Simulation summary

Formula  Symmetry  System  Theory  Remark  Result  measured
stannite-type Ag₂ZnSnS₄  -  -  hybrid DFT (HSE06)  -  cell volume per atom 23 Å^3/atom  -
CsCl-type VRu  -  +4.5% uniaxial strain along [111], other dimensions held  OFR2  -  density of states N(E) averaged over approximately E_F ± 0.2 eV 1.754 states/eV per atom; ⟨v_F⟩ 2.786 10⁵ m/s; energy difference ΔE with respect to the unstrained lattice 30.70 meV atom⁻¹; stress along the uniaxial loading direction (positive for tension) 15.56 GPa  -
33R-SiC  R3m  +3% biaxial strain in the (0001) plane  SG4  -  calculated E_g 1.6 eV  unstrained SiC (33R, R3m): band gap = 3.0 eV
moncheite (PtTe₂)  -  -  DFT (PBEsol)  -  bulk elastic modulus 65 GPa  -
cubic MnSnF₆  Fm3̄m, no. 225  -  DFT (PBEsol)  not the ground state; doubtful: two programs disagree under PBEsol; without LO-TO splitting  highest Γ-point phonon frequency 550 cm⁻¹  -
cubic IrRhZnAl  F4̄3m, no. 216  -  SevenNet-l3i5 (machine-learned potential)  -  E_f -0.7 eV per atom  -
orthorhombic BaO₂  Cmcm, no. 63  -3.6% uniaxial strain along [010]  DFT (PBEsol)  without LO-TO splitting  highest Γ-point phonon frequency 893 cm⁻¹  unstrained BaO2 (I4/mmm): highest zone-centre phonon = 843 cm⁻¹ (powder, Raman)
tetragonal RbNaSe  P4/nmm, no. 129  -  DFT (r2SCAN)  -  calculated direct gap E_g,dir 2.626 eV  -
rhombohedral Li₄CaBi₂  R3̄m, no. 166  on the lattice of Li4CaSb2  DFT (PBEsol)  doubtful  static dielectric constant 22  -
trigonal ordered Zn₀.₅Cd₀.₅Se  P3m1, no. 156  2 + 2 superlattice  PET-OMAD-S+D3(BJ) (machine-learned potential)  -  lattice thermal conductivity (κ_xx + κ_yy + κ_zz)/3 at room temperature 3.284 W/(m·K); in-plane (⊥ c) lattice thermal conductivity at room temperature 3.470 W/(m·K); c-axis lattice thermal conductivity at room temperature 2.913 W/(m·K); average lattice thermal conductivity of the isotopically pure crystal at room temperature 3.346 W/(m·K)  -
BaMgTe2  Cmcm  -  hybrid DFT (HSE06)  -  cell volume per atom 37 Å^3/atom  -
orthorhombic YSc₂InN₄  Pmm2, no. 25  -2% biaxial strain in the (010) plane  SevenNet-0 (machine-learned potential)  -  energy difference ΔE with respect to the unstrained lattice 10.67 meV atom⁻¹; mean in-plane normal stress in the tension-positive convention -7.034 GPa  -
Sn4C3Ge  I-42m  -  PET-MAD-S 1.6 (machine-learned potential)  -  bulk elastic modulus 100 GPa  -
2H-WS₂  -  +1.12% shear strain between [11-20] and [0001]  HSE06+D3  -  mean distance to the closest neighbouring atom 2.391 angstrom; minimum first-shell distance around S 2.391 angstrom; maximum first-shell S–neighbour separation r_max 2.391 angstrom  -
Mg2Hg3S4Te  R3m  -  BLYP+D3  -  E_f -0.8 eV per atom  -
Ga5As4Sb  I-4  -  PET-OMat-S (machine-learned potential)  without LO-TO splitting  highest Γ-point phonon frequency 247 cm⁻¹  -
monoclinic K₂ThSnSeS₃  Pm, no. 6  -  DFT (PBEsol)  -  E_f -1.4 eV per atom  -
orthorhombic Pd₂B  Pnnm, no. 58  -1% uniaxial strain along [001]  DFT (PBEsol)  -  lowest optical phonon frequency at Γ (imaginary shown as negative) 102.2 cm⁻¹  -
monoclinic GaAl₅P₅As  Cm, no. 8  at 3 GPa  DFT (r2SCAN)  -  lowest optical phonon frequency at Γ (imaginary shown as negative) 85.55 cm⁻¹; average electronic part of the relative permittivity 7.760; orientationally averaged refractive index in the long-wavelength limit 2.786  -
tetragonal ordered Ti₄FeZn₀.₅Cd₀.₅  I4/mmm, no. 139  +0.75% uniaxial strain along [001]  HISS  -  cell volume per atom 16 Å^3/atom  -
tetragonal Ti₂FeH₂  I4/mmm, no. 139  -  DFT (PBEsol)  -  E_f -0.5 eV per atom  -
tetragonal ordered In₀.₅Ga₀.₅As₀.₅P₀.₅  P4̄m2, no. 115  +0.75% uniaxial strain along [001]  HISS  -  calculated direct gap E_g,dir 1.638 eV; energy difference ΔE with respect to the unstrained lattice 0.357 meV atom⁻¹; stress along the uniaxial loading direction (positive for tension) 0.645 GPa  -
tetragonal PtNiGe  P4/nmm, no. 129  -  PBEsol+DMFT  -  largest long-lived d-shell local moment in the paramagnetic state 0.030 μ_B; largest instantaneous d-shell magnetic moment 0.960 μ_B; mass enhancement factor 1.119  -
monoclinic Y₄SbP₂Se  P2/m, no. 10  on the lattice of Y4AsP2Se  MACE-MPA-0 (machine-learned potential)  without LO-TO splitting  highest Γ-point phonon frequency 295 cm⁻¹  -
rhombohedral In₄NP₃  R3m, no. 160  +1% biaxial strain in the (0001) plane  HSEsol  -  energy difference ΔE with respect to the unstrained lattice 2.207 meV atom⁻¹; mean in-plane normal stress in the tension-positive convention 1.552 GPa  -
triclinic ordered Ba₂GeSe₀.₅S₃.₅  P1, no. 1  -  PET-OMat-S (machine-learned potential)  -  cell volume per atom 29 Å^3/atom  -
orthorhombic Li₂CaGeSe₂S₂  Fmm2, no. 42  -  hybrid DFT (HSE06)  -  E_f -1.3 eV per atom  -
CdZn3S3Se  P3m1  -  DFT (PBEsol)  -  electron effective mass m* 0.14 m_0  -
tetragonal MnTlAl₂  I4/mmm, no. 139  -  DFT (r2SCAN)  not the ground state  density of states N(E) averaged over approximately E_F ± 0.2 eV 0.474 states/eV per atom; ⟨v_F⟩ 7.745 10⁵ m/s; spin polarization near E_F -22.86 %; maximum spin magnetic moment on a single atom 3.844 μ_B  -
orthorhombic Cd₂PtAg  Pmmm, no. 47  on the lattice of Mg2PtAg  DFT (PBEsol)  -  mean distance to the closest neighbouring atom 2.773 angstrom; average of the 14 shortest interatomic distances from the Cd site 2.967 angstrom  -
rhombohedral ordered Sc₂S₀.₅Se₁.₅Te  R3m, no. 160  on the lattice of In4SSe3Te2  r2SCAN+D3(BJ)  without LO-TO splitting  highest Γ-point phonon frequency 293 cm⁻¹  -
ZnCd2Hg3Te6  P3m1  -  PET-MAD-S 1.6+D3(BJ) (machine-learned potential)  -  elastic stiffness c44 10.60 GPa; Voigt-Reuss-Hill Poisson ratio ν_VRH 0.360; longitudinal sound velocity v_l (polycrystalline) 2.953 km/s; isotropic aggregate V_S 1.381 km/s; Θ_D (elastic) 143.5 K  -